First-principles data

crystal & space group & case & functional & result & observed \\
\hline
Cu$_{2}$CdSnS$_{2}$Se$_{2}$ & C2 & - & DFT-HSE06 & mean atomic volume 23 Å^3/atom & - \\
SnMo$_{3}$SSe$_{7}$ & Pm & - & rev-vdW-DF2 & ΔE$_{f}$ -0.4 eV/atom & - \\
C14 Laves phase URe$_{2}$ & - & +2% [0001] uniaxial strain & MACE-MPA-0 (machine-learned potential) & strain energy E$_{s}$ 4.575 meV/atom; uniaxial tensile stress (negative in compression) 3.962 GPa & - \\
SnSiC$_{4}$P$_{8}$ & P-43m & - & PET-OMat-S (machine-learned potential) & mean atomic volume 64 Å^3/atom & - \\
MgCdHg$_{2}$Te$_{4}$ & R3m & - & DFT-r2SCAN & mean atomic volume 35 Å^3/atom & - \\
SrMoPO$_{2}$ & P4/mmm & - & optB86b-vdW+U & D(E) averaged from about 0.2 eV below to about 0.2 eV above E$_{F}$ 0.319 states/eV per atom & - \\
InB2N3 & P63/m & at 1 GPa & optB88-vdW & mean atomic volume 11 Å^3/atom & - \\
Sr$_{2}$Au$_{2}$Bi & Cmmm & - & DFT-r2SCAN & D(E) averaged from about 0.2 eV below to about 0.2 eV above E$_{F}$ 0.267 states/eV per atom & - \\
Cu2TiCl6 & R3 & - & rev-vdW-DF2 & ΔE$_{f}$ -1.2 eV/atom & - \\
Co$_{7}$Al & Fm-3m & - & PET-OMat-S (machine-learned potential) & mean atomic volume 11 Å^3/atom & - \\
Au$_{4}$Si & I-42m & - & RPA@r²SCAN & ΔE$_{f}$ 0.1 eV/atom & - \\
Cu$_{2}$CdSiSe$_{3}$Te & Cm & - & MS2 & mean atomic volume 23 Å^3/atom & - \\
Li2CdSiS2Se2 & Cc & +0.75% biaxial strain in the (001) plane & DFT-PBEsol & mean atomic volume 22 Å^3/atom & - \\
MgLi$_{2}$SiS$_{4}$ & I-42m & - & SCAN & ΔE$_{f}$ -1.4 eV/atom & - \\
Na2Sb2SeS3 & C2/m & - & PET-OMAD-S (machine-learned potential) & polycrystalline shear modulus in the Voigt-Reuss-Hill approximation 23.46 GPa; VRH Young's modulus 58.04 GPa; highest Γ-point phonon frequency of the simulation cell 248.2 cm-1; relative energy vs. Pm ordering -0.460 meV/atom; ν$_{H}$ 0.237; polycrystalline longitudinal elastic wave velocity v$_{l}$ 4.045 km/s & - \\
Ta$_{4}$Pd$_{3}$Au & Pm & - & r²SCAN+D3(BJ)-ATM & mean atomic volume 17 Å^3/atom & - \\
higher manganese silicide Mn$_{4}$Si$_{7}$ & - & +1.6% [001] uniaxial strain & DFT-r2SCAN & mean lateral strain ε$_{lat}$ -0.299 % & - \\
Ga2O3 & P63/mmc & - & BEEF-vdW & compression modulus 178 GPa & Ga2O3 (C2/m): bulk modulus = 182.6 GPa (single crystal, resonant ultrasound spectroscopy) \\
NbNi & Pmma & - & DFT-r2SCAN & D(E) averaged from about 0.2 eV below to about 0.2 eV above E$_{F}$ 1.071 states/eV per atom; average electron speed at the Fermi level 3.036 10⁵ m/s & - \\
BaLaAgS3 & Cmcm & - & DFT-HSE06 & theoretical smallest valence-to-conduction band gap at the same k-point 2.974 eV & - \\
CdSiCl$_{6}$ & R-3 & - & PET-MAD-S 1.6 (machine-learned potential) & lowest zone-center optical phonon frequency (negative if imaginary) 69.10 cm-1 & - \\
TlGaSTe & P3m1 & +1% biaxial strain parallel to (0001) & rev-vdW-DF2 & D(E) averaged from about 0.2 eV below to about 0.2 eV above E$_{F}$ 0.130 states/eV per atom; strain energy E$_{s}$ 0.931 meV/atom; ⟨σ$_{∥}$⟩ (tension positive) 0.584 GPa & - \\
CBrN & Pmmn & - & HSE06+D3 & mean atomic volume 24 Å^3/atom & - \\
LiLa$_{2}$RuO$_{6}$ & P2$_{1}$/c & - & DFT-PBEsol & E$_{onset}$ (α = 10 μm⁻¹) 1.894 eV; reflectance at 589 nm 32.59 %; refractive index at 589 nm 3.269; extinction coefficient at 589 nm 1.083; refractive index at 193 nm 2.296; extinction coefficient at 193 nm 1.321 & - \\